compound  space group  case  functional  volume [Å³/atom]  measured
cinnabar mercury telluride  -  -  DFT-LDA  28.8  HgTe (F-43m): volume = 33.50 Å³/atom (diffraction)
orthorhombic WSr2O5  Pnma  +2% biaxial strain in the (001) plane  DFT (PBE)  14.5  -